Simulation summary

crystal	symmetry	measured	functional	remark	result
AlO(OH)	Cmc21	formation enthalpy = -995.3 kJ/mol (powder, high-temperature oxide-melt calorimetry)	r²SCAN	-	energy of formation -2.50 eV per atom
orthorhombic LaBiO<sub>3</sub>	Pnma, orthorhombic	-	HSE	-	calculated band gap 3.57 eV
monoclinic Mn<sub>2</sub>CrVTe<sub>4</sub>	C2/c, monoclinic	-	r²SCAN	the magnetic order is undecided	largest atomic moment 4.42 μB; magnetisation 0.06 T; size of the spin polarisation at Fermi level 100 %; lead of parallel spins over the best other order -77 meV per magnetic atom
rhombohedral HgHfSe<sub>2</sub>	R-3m, rhombohedral	-	r²SCAN+rVV10	-	net moment 0.00 μB per atom
FeNi3Be4	P4/mmm	-	r²SCAN	-	density 6.34 g/cm³; energy above competing phases 53 meV/atom; cohesive energy 4.57 eV/atom; states at Fermi level 0.23 per eV per atom
BiAsI3Br3	P-1	-	r²SCAN+D4	-	density 4.89 g/cm³
cubic Sr<sub>3</sub>CaO<sub>4</sub>	Pm-3m, cubic	-	AFQMC on cohesion (with the RPA's size correction)	-	cohesive energy by AFQMC 5.26 eV per atom; share of the cohesive energy that comes from correlation 36 %
orthorhombic BaCaCu<sub>3</sub>O<sub>5</sub>	Cmmm, orthorhombic	-	r²SCAN	-	net moment 0.00 μB per atom
NaCrSi2O6	C2/c	ordered moment = 2.3 μB (for Cr)	GGA-PBE	-	largest atomic moment 2.36 μB; magnetisation 0.00 T; lead of parallel spins over the best other order -2 meV per magnetic atom
triclinic Bi<sub>2</sub>Ni<sub>6</sub>O<sub>11</sub>	P-1, triclinic	-	r²SCAN+U	-	largest atomic moment 1.66 μB; magnetisation 0.00 T; lead of parallel spins over the best other order -52 meV per magnetic atom
rhombohedral MgPtO<sub>3</sub>	R-3, rhombohedral	-	evGW0	-	calculated band gap 4.12 eV
hexagonal NaPt<sub>3</sub>TlPb	P6<sub>3</sub>/mmc, hexagonal	-	r²SCAN+rVV10	-	energy of formation -0.21 eV per atom
PrFeCo4	P-6m2	-	r²SCAN	-	density 8.15 g/cm³; energy above competing phases 75 meV/atom; states at Fermi level 0.67 per eV per atom
orthorhombic B<sub>3</sub>O<sub>4</sub>F	Pca2<sub>1</sub>, orthorhombic	-	r²SCAN	-	electronic permittivity by r2SCAN 2.55
tetragonal NiPtZn<sub>2</sub>	P4/mmm, tetragonal	-	r²SCAN	-	energy of formation -0.42 eV per atom
PbMnF6	R-3	-	r²SCAN+U	the magnetic order is undecided	largest atomic moment 2.51 μB; magnetisation 0.30 T; lead of parallel spins over the best other order -0.3 meV per magnetic atom